rhombohedral B2AsSb [R3m, no. 160] by r²SCAN+rVV10 => volume 15.9 Å³/atom
tetragonal SrCaHf2N4 [P4mm, no. 99] by r²SCAN+D3(BJ)-ATM => volume 16.1 Å³/atom
PbSe2 [I4/mcm] by r2SCAN => volume 27.3 Å³/atom
Li5Pd [P-62m] by PBEsol => volume 15.7 Å³/atom
hexagonal CaAuSb [P63mc, no. 186] by PBEsol => volume 23.7 Å³/atom; vs observed: CaAuSb (P63/mmc): volume = 23.85 Å³/atom (diffraction)
Ga2SnS [I-42d] by PBEsol => volume 24.7 Å³/atom
Cd3ZnSe4 [I-42m] by r2SCAN => volume 27.2 Å³/atom
tetragonal BaIrRhB2 [I-4m2, no. 119] by r²SCAN-L => volume 17.7 Å³/atom